rhombohedral sodium indate in R-3m by TPSS (remark: doubtful) -> harmonic average of the effective mass of holes over crystal directions 1.797 m_e
1T-stannic sulfide, ε<sub>biax</sub> = +1.5% in the (0001) plane by PBE+D3(BJ) -> harmonic average of the effective mass of holes over crystal directions 0.442 m_e, VRH shear modulus G 22.43 GPa, Young's modulus (Voigt–Reuss–Hill average) 54.92 GPa, elastic stiffness constant C<sub>11</sub> 114.7 GPa, elastic stiffness constant C<sub>12</sub> 28.98 GPa, elastic stiffness constant C<sub>13</sub> 13.80 GPa
zinc-blende InP in F-43m by DFT (LDA) -> harmonic average of the effective mass of holes over crystal directions 0.114 m_e [experimental value: hole mass 0.56 m_e (300 K)]
ScGaN2 in R3m by DFT-PBE -> harmonic average of the effective mass of holes over crystal directions 0.840 m_e
trigonal Al<sub>2</sub>InPAs<sub>2</sub> in P3m1, at the lattice parameters of GaAl<sub>2</sub>PAs<sub>2</sub> by SCAN -> harmonic average of the effective mass of holes over crystal directions 0.256 m_e
tetragonal Li<sub>2</sub>CP<sub>2</sub> in I4/mmm by WC (remark: doubtful) -> harmonic average of the effective mass of holes over crystal directions 0.269 m_e
B1 calcium monotelluride, P = 1 GPa by DFT (LDA) -> harmonic average of the effective mass of holes over crystal directions 0.280 m_e
tetragonal ordered Sc<sub>0.5</sub>Al<sub>0.5</sub>N in P4/mmm, uniaxial strain ∥ [110]: +3.6%, transverse dimensions constant by WC -> harmonic average of the effective mass of holes over crystal directions 0.297 m_e
trigonal Mg<sub>2</sub>CaAs<sub>2</sub> in P-3m1 by DFT-PBEsol -> harmonic average of the effective mass of holes over crystal directions 0.230 m_e
hexagonal lead sulphide in P6<sub>3</sub>/mmc by DFT-PBEsol -> harmonic average of the effective mass of holes over crystal directions 0.257 m_e [experimental value: PbS (Fm-3m): hole mass 0.1 m_e (approximate)]
orthorhombic ordered Sn<sub>0.25</sub>Si<sub>0.75</sub>O<sub>2</sub> in Immm by SCAN -> harmonic average of the effective mass of holes over crystal directions 1.341 m_e
tetragonal TiSiC<sub>2</sub> in P-4m2 by DFT-PBE -> harmonic average of the effective mass of holes over crystal directions 1.198 m_e, VRH shear modulus G 64.65 GPa, Young's modulus (Voigt–Reuss–Hill average) 173.6 GPa, elastic stiffness constant C<sub>11</sub> 353.3 GPa, elastic stiffness constant C<sub>12</sub> 62.68 GPa
cubic boron nitride in F-43m, ε<sub>biax</sub> = -3% in the (110) plane by GFN1-xTB (tight binding) -> harmonic average of the effective mass of holes over crystal directions 0.755 m_e, ΔE vs. the undeformed cell 35.36 meV atom⁻¹, mean biaxial stress (tension positive) -33.72 GPa
Na3Li3Sb2 in P-6m2 by mBJ -> harmonic average of the effective mass of holes over crystal directions 0.543 m_e
antifluorite Na2S in Fm-3m by DFT-PBEsol (remark: doubtful) -> harmonic average of the effective mass of holes over crystal directions 0.943 m_e
NaCl-type barium monoselenide, P = 3 GPa by DFT (LDA) -> harmonic average of the effective mass of holes over crystal directions 0.412 m_e
zinc-blende Si<sub>0.5</sub>Ge<sub>0.5</sub>, ε<sub>biax</sub> = -1% in the (001) plane by DFT-PBE -> harmonic average of the effective mass of holes over crystal directions 0.136 m_e, ΔE vs. the undeformed cell 2.052 meV atom⁻¹, mean biaxial stress (tension positive) -1.482 GPa
wurtzite AlN in P63mc, +0.5% biaxial strain in the (10-10) plane by GLLB-SC -> harmonic average of the effective mass of holes over crystal directions 0.742 m_e
SrFI in P4/nmm, on the lattice of BaFI by DFT-PBEsol (remark: doubtful) -> harmonic average of the effective mass of holes over crystal directions 2.312 m_e
cubic trisodium antimonide by PBE+SOC -> harmonic average of the effective mass of holes over crystal directions 0.109 m_e
NaCl-type sodium bromide by DFT-PBEsol -> harmonic average of the effective mass of holes over crystal directions 0.948 m_e, VRH shear modulus G 12.33 GPa, Young's modulus (Voigt–Reuss–Hill average) 31.17 GPa, elastic stiffness constant C<sub>11</sub> 47.28 GPa, elastic stiffness constant C<sub>12</sub> 9.42 GPa [experimental value: shear modulus 11.6 GPa, Young's modulus 28 GPa (cubic, 293 K, polycrystal average from single-crystal data), C11 38.7 GPa (rock-salt, single crystal, 293 K), C12 9.7 GPa (rock-salt, single crystal, 293 K)]
rhombohedral ordered In<sub>0.5</sub>Al<sub>0.5</sub>N in R3m, +3% (0001) biaxial strain, out-of-plane dimension fixed by r2SCAN+rVV10 -> harmonic average of the effective mass of holes over crystal directions 0.362 m_e
zinc-blende ZnTe, P = 0.5 GPa by GLLB-SC -> harmonic average of the effective mass of holes over crystal directions 0.214 m_e [experimental value: ZnTe (zinc blende, F-43m) at ambient pressure: hole mass 0.6 m_e (single value)]
rock-salt CaO in Fm-3m, +1.6% uniaxial strain along [111], other dimensions held by DFT (LDA) -> harmonic average of the effective mass of holes over crystal directions 0.826 m_e
wurtzite zinc monoxide in P6<sub>3</sub>mc, ε<sub>biax</sub> = +3.6% in the (0001) plane by DFT-PBE -> harmonic average of the effective mass of holes over crystal directions 0.417 m_e [experimental value: unstrained ZnO (wurtzite, P63mc): hole mass 0.59 m_e]
half-Heusler MgLiAs, P = 20 GPa by DFT (LDA) -> harmonic average of the effective mass of holes over crystal directions 0.317 m_e
rhombohedral sodium azide, P = 5 GPa by DFT-PBEsol -> harmonic average of the effective mass of holes over crystal directions 1.908 m_e
MgZnO2 in P-4m2, +0.8% biaxial strain in the (100) plane by DFT-PBE -> harmonic average of the effective mass of holes over crystal directions 0.800 m_e, ΔE vs. the undeformed cell 0.928 meV atom⁻¹, mean biaxial stress (tension positive) 1.705 GPa
cubic strontium difluoride in Fm-3m, ε<sub>biax</sub> = -0.75% in the (110) plane by WC (remark: doubtful) -> harmonic average of the effective mass of holes over crystal directions 2.096 m_e
cubic caesium silver antimony chloride, ε<sub>biax</sub> = +3.6% in the (111) plane by DFT-r2SCAN -> harmonic average of the effective mass of holes over crystal directions 0.439 m_e, ΔE vs. the undeformed cell 8.659 meV atom⁻¹, mean biaxial stress (tension positive) 1.301 GPa
rock-salt caesium fluoride in Fm-3m, -3% (001) biaxial strain, out-of-plane dimension fixed by DFT-PBEsol -> harmonic average of the effective mass of holes over crystal directions 1.556 m_e, ΔE vs. the undeformed cell 12.39 meV atom⁻¹, mean biaxial stress (tension positive) -2.449 GPa
trigonal Zn<sub>2</sub>CaP<sub>2</sub> in P-3m1, uniaxial strain ε = -2% along [0001] by BLYP -> harmonic average of the effective mass of holes over crystal directions 0.254 m_e, ΔE vs. the undeformed cell 2.921 meV atom⁻¹, uniaxial stress (tension positive) -2.211 GPa